DFT results

SiGe (Cm), B substituting for Si (site 4 of 5), 1 in 15
functional: rSCAN
remark: doubtful: it includes the strain energy of another functional's geometry
substitution energy: 0.85 eV

α-germanium monotelluride, neutral tellurium self-interstitial, 32-atom cell, Ge-rich
functional: PBE
remark: doubtful: it includes the strain energy of another functional's geometry
formation energy: 3.77 eV

(100) rutile magnesium fluoride surface, 4.7 Å film
functional: PBEsol+D3
electron affinity: 2.75 eV

NiCuAl₂ (P2/m), zinc-for-aluminum substitution (next to 6 Al, 2 Cu and 4 Ni), 1 in 16
functional: r2SCAN
density of states within about 0.4 eV of the Fermi level: 0.343 states/eV per atom

K₃Au₃Sb₂ (R-3m)
functional: PET-MAD-S 1.6 (machine-learned potential)
volume: 30.6 Å³ per atom
experimental value: volume = 29.83 Å³/atom (diffraction)

AlGa₂B₃N₆ (Cm)
functional: PBEsol
mean distance from Ga to its 4 nearest neighbours: 1.874 Å
mean distance from Al to its 4 nearest neighbours: 1.825 Å

BiSbTe₃ (R3m), 2D form, 1 layer
functional: PET-MAD-S 1.6+D3(BJ) (machine-learned potential)
formation energy: -0.15 eV per atom

Ti₃Cr₂N₅ (R-3m), carbon-for-nitrogen substitution (next to 6 Ti), 20% C
functional: vdW-DF2
remark: not the ground state
density of states within about 0.4 eV of the Fermi level: 0.380 states/eV per atom
spin polarisation near the Fermi level: 11.15 %
net spin moment of the cell: 5.072 μB
largest spin moment on one atom: 2.531 μB

Ba₂YTaO₆ (barium yttrium tantalate) (Fm-3m), (110)-oriented surface, 6.0 Å film
functional: PBE
remark: doubtful: it includes the strain energy of another functional's geometry
surface energy: 1.29 J/m²

ScAlO₃ (scandium aluminate) (R3c)
functional: r²SCAN+rVV10
volume: 9.7 Å³ per atom
experimental value: ScAlO3 (Pnma): volume = 9.30 Å³/atom (293 K, diffraction)

ZrTi₃O₈ (C222), hafnium-for-titanium substitution (site 1 of 2), 1 in 9
functional: optB88-vdW
calculated widest gap near the Fermi level: 2.416 eV
calculated gap between filled and empty levels: 2.416 eV

BN (boron nitride) (P-6m2), 2D form, 2 layers
functional: HSE06@PBE
calculated band gap: 5.72 eV
experimental value: BN (P-6m2): optical gap = 5.83 eV (film, 1 layer, UV-vis absorption)